{"formula": "Pd2Ga", "sg": "P-62m", "xc": "PET-OMat-S (machine-learned potential)", "elastic constant C44 [GPa]": 59.24, "Poisson's ratio (Hill average)": 0.368, "longitudinal speed of sound in a polycrystal [km/s]": 4.378, "transverse speed of sound in a polycrystal [km/s]": 2.000, "elastic Debye temperature [K]": 271.5}
{"formula": "tetragonal Li5ZrNAs2", "sg": "P4/mmm, no. 123", "xc": "MACE-MPA-0 (machine-learned potential)", "elastic constant C44 [GPa]": 39.65, "Poisson's ratio (Hill average)": 0.238, "longitudinal speed of sound in a polycrystal [km/s]": 5.801, "transverse speed of sound in a polycrystal [km/s]": 3.400, "elastic Debye temperature [K]": 453.6}
{"formula": "trigonal Ga2PAs", "sg": "P3m1, no. 156", "xc": "PET-OMAD-S (machine-learned potential)", "elastic constant C44 [GPa]": 32.90, "Poisson's ratio (Hill average)": 0.259, "Vickers hardness (empirical estimate) [GPa]": 6.086, "longitudinal speed of sound in a polycrystal [km/s]": 5.097, "transverse speed of sound in a polycrystal [km/s]": 2.907, "elastic Debye temperature [K]": 346.7}
{"formula": "rhombohedral copper aluminum oxide (CuAlO2)", "sg": "R3m, no. 160", "xc": "MACE-MPA-0 (machine-learned potential)", "elastic constant C44 [GPa]": 22.64, "Poisson's ratio (Hill average)": 0.366, "longitudinal speed of sound in a polycrystal [km/s]": 5.915, "transverse speed of sound in a polycrystal [km/s]": 2.715, "elastic Debye temperature [K]": 402.8}
{"formula": "trigonal In6PAs5", "sg": "P3m1, no. 156", "xc": "MACE-MPA-0 (machine-learned potential)", "elastic constant C44 [GPa]": 20.70}
{"formula": "rhombohedral SnGe2N4", "sg": "R3m, no. 160", "xc": "PET-MAD-S 1.6 (machine-learned potential)", "elastic constant C44 [GPa]": 118.4, "Poisson's ratio (Hill average)": 0.247, "Vickers hardness (empirical estimate) [GPa]": 19.46, "longitudinal speed of sound in a polycrystal [km/s]": 7.459, "transverse speed of sound in a polycrystal [km/s]": 4.325, "elastic Debye temperature [K]": 642.2}
{"formula": "K2Ca2AsBi", "sg": "P4mm", "xc": "MACE-MPA-0 (machine-learned potential)", "elastic constant C44 [GPa]": 9.44, "Poisson's ratio (Hill average)": 0.276, "longitudinal speed of sound in a polycrystal [km/s]": 3.430, "transverse speed of sound in a polycrystal [km/s]": 1.908, "elastic Debye temperature [K]": 190.8}
{"formula": "rhombohedral SnPbSSe", "sg": "R3m, no. 160", "xc": "MACE-MPA-0 (machine-learned potential)", "elastic constant C44 [GPa]": 27.40, "Poisson's ratio (Hill average)": 0.313, "longitudinal speed of sound in a polycrystal [km/s]": 3.276, "transverse speed of sound in a polycrystal [km/s]": 1.709, "elastic Debye temperature [K]": 188.3}
{"formula": "rhombohedral ZrVSiN", "sg": "R3m, no. 160", "xc": "MACE-MPA-0 (machine-learned potential)", "elastic constant C44 [GPa]": 50.49, "Poisson's ratio (Hill average)": 0.365, "longitudinal speed of sound in a polycrystal [km/s]": 5.566, "transverse speed of sound in a polycrystal [km/s]": 2.568, "elastic Debye temperature [K]": 360.6}
{"formula": "Hf5CN4", "sg": "R-3m", "xc": "PET-MAD-S 1.6 (machine-learned potential)", "elastic constant C44 [GPa]": 179.4, "Poisson's ratio (Hill average)": 0.238, "longitudinal speed of sound in a polycrystal [km/s]": 5.542, "transverse speed of sound in a polycrystal [km/s]": 3.250, "elastic Debye temperature [K]": 470.9}
{"formula": "trigonal Ga3NP2", "sg": "P3m1, no. 156", "xc": "r²SCAN+rVV10", "elastic constant C44 [GPa]": 53.66, "Poisson's ratio (Hill average)": 0.263, "Vickers hardness (empirical estimate) [GPa]": 8.955, "longitudinal speed of sound in a polycrystal [km/s]": 6.318, "transverse speed of sound in a polycrystal [km/s]": 3.582, "elastic Debye temperature [K]": 460.5}
{"formula": "tetragonal NbRuCoAl", "sg": "P4mm, no. 99", "xc": "SevenNet-0 (machine-learned potential)", "remark": "doubtful: it relaxed to a cell whose proportions differ from the given one's by over 8%", "elastic constant C44 [GPa]": 32.90, "Poisson's ratio (Hill average)": 0.421, "longitudinal speed of sound in a polycrystal [km/s]": 5.559, "transverse speed of sound in a polycrystal [km/s]": 2.055, "elastic Debye temperature [K]": 289.0}
{"formula": "trigonal Cs4RuPtF12", "sg": "P-3m1, no. 164", "xc": "SevenNet-l3i5 (machine-learned potential)", "elastic constant C44 [GPa]": 4.68}
{"formula": "rhombohedral MgBi2TiS6", "sg": "R3, no. 146", "xc": "PET-OMat-S (machine-learned potential)", "elastic constant C44 [GPa]": 23.34}
{"formula": "hcp Ag", "sg": "P63/mmc", "xc": "GFN1-xTB (tight binding)", "elastic constant C44 [GPa]": 23.82, "Poisson's ratio (Hill average)": 0.397, "longitudinal speed of sound in a polycrystal [km/s]": 3.928, "transverse speed of sound in a polycrystal [km/s]": 1.622, "elastic Debye temperature [K]": 205.1, "measured": "Ag (Fm-3m): Poisson's ratio = 0.37 (polycrystal, 295 K), longitudinal speed of sound = 3704 m/s (isotropic, derived from tabulated elastic moduli), transverse speed of sound = 1.61 km/s (polycrystal, 295 K), Debye temperature = 226 K"}
{"formula": "tetragonal Fe8Co7Pt", "sg": "P4/mmm, no. 123", "xc": "EAM (force field)", "elastic constant C44 [GPa]": 128.2, "Poisson's ratio (Hill average)": 0.338}
{"formula": "tetragonal BaSrRu2O6", "sg": "P4/mmm, no. 123", "xc": "SevenNet-0 (machine-learned potential)", "elastic constant C44 [GPa]": 61.71, "Poisson's ratio (Hill average)": 0.337, "longitudinal speed of sound in a polycrystal [km/s]": 5.622, "transverse speed of sound in a polycrystal [km/s]": 2.788, "elastic Debye temperature [K]": 396.0}
{"formula": "rhombohedral PtNi3In4", "sg": "R3, no. 146", "xc": "MACE-MPA-0 (machine-learned potential)", "elastic constant C44 [GPa]": 32.70, "Poisson's ratio (Hill average)": 0.383, "longitudinal speed of sound in a polycrystal [km/s]": 3.689, "transverse speed of sound in a polycrystal [km/s]": 1.606, "elastic Debye temperature [K]": 211.1}
{"formula": "MgCoO2", "sg": "P3m1", "xc": "MACE-MPA-0 (machine-learned potential)", "remark": "not the ground state", "elastic constant C44 [GPa]": 50.04}
{"formula": "PbSiC2", "sg": "P63mc", "xc": "PET-MAD-S 1.6 (machine-learned potential)", "elastic constant C44 [GPa]": 74.74}
{"formula": "trigonal Cd2ZnSTe2", "sg": "P3m1, no. 156", "xc": "MACE-MPA-0+D3(BJ) (machine-learned potential)", "elastic constant C44 [GPa]": 8.54, "Poisson's ratio (Hill average)": 0.386, "longitudinal speed of sound in a polycrystal [km/s]": 3.183, "transverse speed of sound in a polycrystal [km/s]": 1.374, "elastic Debye temperature [K]": 149.1}
{"formula": "tetragonal Cd2ZnTe3", "sg": "I-4m2, no. 119", "xc": "Stillinger-Weber (force field)", "elastic constant C44 [GPa]": 21.75, "Poisson's ratio (Hill average)": 0.312, "longitudinal speed of sound in a polycrystal [km/s]": 3.525, "transverse speed of sound in a polycrystal [km/s]": 1.844, "elastic Debye temperature [K]": 193.5}
{"formula": "hexagonal WC", "sg": "P-6m2", "xc": "CHGNet 0.3.0 (machine-learned potential)", "elastic constant C44 [GPa]": 33.27, "Poisson's ratio (Hill average)": 0.371, "longitudinal speed of sound in a polycrystal [km/s]": 4.492, "transverse speed of sound in a polycrystal [km/s]": 2.033, "elastic Debye temperature [K]": 310.5, "measured": "C44 = 328 GPa (single crystal, ultrasonic pulse-echo), Poisson's ratio = 0.22 (hexagonal), longitudinal speed of sound = 7.18 km/s (ceramic, 98.5% dense, sound velocity measurement), transverse speed of sound = 4.4 km/s (ceramic, 98.5% dense, sound velocity measurement), Debye temperature = 493 K (hexagonal, calorimetric, computed per mole of metal atoms only, low-temperature specific heat)"}
{"formula": "Co2P", "sg": "Fm-3m", "xc": "DFT-PBE", "elastic constant C44 [GPa]": 90.79, "Poisson's ratio (Hill average)": 0.283, "longitudinal speed of sound in a polycrystal [km/s]": 7.174, "transverse speed of sound in a polycrystal [km/s]": 3.944, "elastic Debye temperature [K]": 581.4}